{"compound": "Th6Mn23-type Zr6Fe23", "space_group": "Fm-3m", "method": "r2SCAN", "modulus of elasticity in shear [GPa]": 65, "tensile modulus [GPa]": 169}
{"compound": "Y2MnRu3", "space_group": "P63/mmc", "system": "(10-12) surface", "method": "r2SCAN", "work function Φ [eV]": 3.25}
{"compound": "NaZn2GaSe4", "space_group": "I-42m", "system": "(101) face", "method": "r2SCAN+rVV10", "ionization energy [eV]": 5.38}
{"compound": "InAsO4", "space_group": "I4_1/a", "method": "HSE06", "calculated bandgap [eV]": 3.42}
{"compound": "NbW4", "space_group": "C2/m", "method": "r2SCAN+rVV10", "ρ [g/cm^3]": 17.07, "energy relative to the most stable decomposition products [meV/atom]": 8, "energy of cohesion [eV atom⁻¹]": 8.12, "total density of states (TDOS) at EF [per eV per atom]": 0.36}
{"compound": "Gd3ScO6", "space_group": "Ia-3", "method": "HSE06", "largest site-resolved magnetic moment [Bohr magnetons]": 6.87, "magnetization [T]": 0.00, "FM stabilisation energy against the most favourable competing order [meV per magnetic atom]": -3}
{"compound": "Hf2CoCuGe2", "space_group": "Pmc21", "method": "r2SCAN", "ρ [g/cm^3]": 11.20, "energy relative to the most stable decomposition products [meV/atom]": 15, "energy of cohesion [eV atom⁻¹]": 5.43, "total density of states (TDOS) at EF [per eV per atom]": 0.23}
{"compound": "Sc2Zn", "space_group": "Cmcm", "system": "(131) face", "method": "r2SCAN", "work function Φ [eV]": 3.67}
{"compound": "stannite CuZn2InS4", "space_group": "I-42m", "method": "HSE06", "calculated bandgap [eV]": 2.05}
{"compound": "MgAl2SiN4", "space_group": "Pmn2_1", "method": "r2SCAN", "ρ [g/cm^3]": 3.21, "energy relative to the most stable decomposition products [meV/atom]": 4, "energy of cohesion [eV atom⁻¹]": 5.59}
{"compound": "quadruple perovskite LaCu3Ru4O12", "method": "derived from VASP (r2SCAN) and from the RPA on formation and cohesion (on r2SCAN's orbitals)", "RPA formation energy minus that of the density functional [eV atom⁻¹]": 0.12}
{"compound": "HfNb2H4", "space_group": "I4_1/a", "method": "r2SCAN", "total magnetic moment per atom [Bohr magnetons per atom]": 0.00}
{"compound": "Ga8SbAs7", "space_group": "F-43m", "method": "r2SCAN+rVV10", "cell volume per atom [Å^3/atom]": 23.2}
{"compound": "Zr5S2", "space_group": "C2/c", "method": "r2SCAN", "ρ [g/cm^3]": 6.28, "energy relative to the most stable decomposition products [meV/atom]": 58, "energy of cohesion [eV atom⁻¹]": 5.92, "total density of states (TDOS) at EF [per eV per atom]": 0.56}
{"compound": "Ti3AlC2", "space_group": "P63/mmc", "measured": "band gap 0 eV (MAX phase, a metal, no gap)", "method": "r2SCAN+DMFT at 600 K with a fixed double counting, paramagnetic", "DMFT gap in the paramagnetic phase [eV]": 0.0, "effective mass enhancement from dynamical mean-field theory": 1.10, "DMFT local moment μ_loc (instantaneous) [Bohr magnetons]": 1.517, "long-time local moment from DMFT [Bohr magnetons]": 0.00}
{"compound": "NaSrBr3", "space_group": "R-3", "system": "(0001) face", "method": "r2SCAN", "surface energy σ [J/m²]": 0.11}
{"compound": "HfGeTe4", "space_group": "Cmc2_1", "measured": "density 7.35 g/cm³ (orthorhombic, 113 K, X-ray density)", "method": "rev-vdW-DF2", "ρ [g/cm^3]": 7.17, "energy relative to the most stable decomposition products [meV/atom]": -5}
{"compound": "geikielite (MgTiO3)", "measured": "bulk modulus 161 GPa (single crystal, high-pressure single-crystal X-ray diffraction), volume 10.25 Å³/atom (diffraction)", "method": "AFQMC on the volume (with the RPA's size correction)", "bulk modulus K calculated with AFQMC [GPa]": 162.8, "AFQMC equilibrium volume [Å^3/atom]": 10.24, "AFQMC volume correction [%]": 0.1}
{"compound": "Bi2(TeO4)(TeO3)2", "space_group": "C2/c", "method": "GW (G0W0@r2SCAN)", "calculated bandgap [eV]": 4.98}
{"compound": "chalcopyrite MgSiAs2", "method": "r2SCAN", "total magnetic moment per atom [Bohr magnetons per atom]": 0.00}
{"compound": "Co5Pt7", "space_group": "Cm", "method": "r2SCAN", "cell volume per atom [Å^3/atom]": 13.8}
{"compound": "Al4V2O9", "space_group": "P-3c1", "method": "r2SCAN+U", "remark": "the magnetic order is undecided", "largest site-resolved magnetic moment [Bohr magnetons]": 1.48}
{"compound": "RuAl2", "space_group": "Fddd", "system": "(131) face", "method": "r2SCAN", "surface energy σ [J/m²]": 2.15}
{"compound": "Ni2AlO4", "space_group": "Fd-3m", "method": "r2SCAN", "cell volume per atom [Å^3/atom]": 9.5}